{"formula": "K3Mn2InCl9", "sg": "P-3m1", "xc": "HSE06", "largest absolute integrated magnetization in any Mn atomic sphere [Bohr magnetons]": 4.39, "largest absolute integrated magnetization in any In atomic sphere [Bohr magnetons]": 0.28}
{"formula": "trigonal Ga4Cr2O9", "sg": "P-3c1, #165", "xc": "HSE06", "largest absolute integrated magnetization in any Cr atomic sphere [Bohr magnetons]": 2.44}
{"formula": "Ba3Ni6V2O8(AsO4)4", "sg": "P1", "xc": "HSE06", "largest absolute integrated magnetization in any Ni atomic sphere [Bohr magnetons]": 1.72}
{"formula": "tetragonal BiCrWO6", "sg": "P4_2nm, #102", "xc": "HSE06", "largest absolute integrated magnetization in any Cr atomic sphere [Bohr magnetons]": 2.46}
{"formula": "monoclinic Sn2VI6", "sg": "C2/m, #12", "xc": "HSE06", "largest absolute integrated magnetization in any V atomic sphere [Bohr magnetons]": 2.72}
{"formula": "monoclinic Tl2Cu3CrF12", "sg": "C2/m, #12", "xc": "HSE06", "largest absolute integrated magnetization in any Cr atomic sphere [Bohr magnetons]": 2.39, "largest absolute integrated magnetization in any Cu atomic sphere [Bohr magnetons]": 1.08, "largest absolute integrated magnetization in any F atomic sphere [Bohr magnetons]": 0.14}
{"formula": "monoclinic TlTi5Se8", "sg": "C2/m, #12", "xc": "HSE06", "largest absolute integrated magnetization in any Ti atomic sphere [Bohr magnetons]": 0.83}
{"formula": "tetragonal Cs2UBr2Cl4", "sg": "I4/mmm, #139", "xc": "HSE06", "largest absolute integrated magnetization in any U atomic sphere [Bohr magnetons]": 1.86}
{"formula": "trigonal AcFePoO6", "sg": "P-31c, #163", "xc": "HSE06", "largest absolute integrated magnetization in any Fe atomic sphere [Bohr magnetons]": 4.06}
{"formula": "triclinic AgSiF6", "sg": "P-1, #2", "xc": "HSE06", "largest absolute integrated magnetization in any Ag atomic sphere [Bohr magnetons]": 0.68}
{"formula": "trigonal CeFeBr6", "sg": "P-31m, #162", "xc": "HSE06", "largest absolute integrated magnetization in any Fe atomic sphere [Bohr magnetons]": 3.67}
{"formula": "cubic CoSO4", "sg": "F-43m, #216", "xc": "HSE06", "largest absolute integrated magnetization in any Co atomic sphere [Bohr magnetons]": 2.57, "experiment": "CoSO4 (Pnma): ordered moment 3.22 μB (for Co, 4.2 K, neutron diffraction)"}
{"formula": "trigonal Rb3Li2HgF8", "sg": "P-3m1, #164", "xc": "HSE06", "largest absolute integrated magnetization in any Hg atomic sphere [Bohr magnetons]": 0.23, "largest absolute integrated magnetization in any F atomic sphere [Bohr magnetons]": 0.11}
{"formula": "triclinic Mn5Ti(PO4)6", "sg": "P1, #1", "xc": "HSE06", "largest absolute integrated magnetization in any Mn atomic sphere [Bohr magnetons]": 4.24}
{"formula": "monoclinic Rb2AuF6", "sg": "C2/m, #12", "xc": "HSE06", "largest absolute integrated magnetization in any Au atomic sphere [Bohr magnetons]": 0.40, "largest absolute integrated magnetization in any F atomic sphere [Bohr magnetons]": 0.22}
{"formula": "trigonal Cs3Ag2MnBr9", "sg": "P-3m1, #164", "xc": "HSE06", "largest absolute integrated magnetization in any Mn atomic sphere [Bohr magnetons]": 4.39}